Formula, Space group, System, Method, Remark, Result, lab value
VTaC2, P4/mmm, -, GGA-PBE, -, mass density 10.33 g/cm^3; mean nearest-neighbour (NN) spacing 2.169 angstrom; cell length a 3.079 angstrom; lattice parameter c 4.338 angstrom; mean distance between the vanadium site and the 6 closest atoms 2.175 angstrom, -
TaVO5, Pmn21, -0.8% biaxial strain in the (010) plane, GGA-PBE, without LO-TO splitting, highest Γ-point phonon frequency 975 cm^-1, -
zinc-blende CdS, -, -1% uniaxial strain along [111], GGA-PBE, without LO-TO splitting, highest Γ-point phonon frequency 220 cm^-1, "CdS (F-43m): highest zone-centre phonon = 246 cm⁻¹ (film, 4.1 nm, 100 K, in situ resonant Raman)"
orthorhombic MoW3Si8, "Cmmm, no. 65", +1% biaxial strain in the (100) plane, GGA-PBE, "doubtful: the average over energy may be far from the value at the Fermi level itself, and can even change the other way", "near-Fermi-level density of states (DOS, window half-width ≈ 0.4 eV) 0.142 states/eV per atom", -
hexagonal diamond (C), -, -1% biaxial strain in the (0001) plane, DFT-LDA, -, hole effective mass (harmonic mean over directions) 0.461 m0, "C (diamond, Fd-3m): hole mass = 1.1 m_e (single crystal, 1e+16 carriers per cm³, 300 K, type IIb, p-type, optical)"
6H-CdI2, "P-3m1, no. 164", -3% biaxial strain in the (0001) plane, PBE+D3(BJ), -, lowest zone-center optical phonon frequency (negative if imaginary) 14.59 cm^-1, -
hexagonal SnAu3, "P-6m2, no. 187", -, DFT-LDA, -, cell length a 3.007 angstrom; lattice parameter c 9.459 angstrom; mass density 15.91 g/cm^3; mean nearest-neighbour (NN) spacing 2.895 angstrom, -
orthorhombic ZnCuO2, "Pmma, no. 51", -, DFT-LDA, -, E_form -0.86 eV per atom, -
tetragonal AlScBiLaO6, "I-4, no. 82", -, GGA-PBEsol, -, volume 11.8 Å³ per atom, -
orthorhombic AlInScN3, "Imm2, no. 44", -, MACE-MPA-0 (machine-learned potential), -, volume 11.0 Å³ per atom, -
orthorhombic VTi, "Cmmm, no. 65", on the lattice of TiNb, GGA-PBEsol, without LO-TO splitting, highest Γ-point phonon frequency 188 cm^-1, -
α-Ga2O3, "R-3c, no. 167", -, r2SCAN meta-GGA, -, conduction-band effective mass 0.25 m0, "Ga2O3 (alpha (corundum, rhombohedral), R-3c): electron mass = 0.297 m_e (film, in the basal plane, infrared ellipsometry)"